First-principles data

compound & space group & system & functional & atomic volume [Å3/atom] & measured \\
\hline
Pt$_6$CrV & P-6m2 & - & PBEsol & 14.4 & - \\
S & C2/m & at 8 GPa & rev-vdW-DF2 & 18.0 & S (Fddd) at ambient pressure: volume 25.32 Å³/atom (diffraction) \\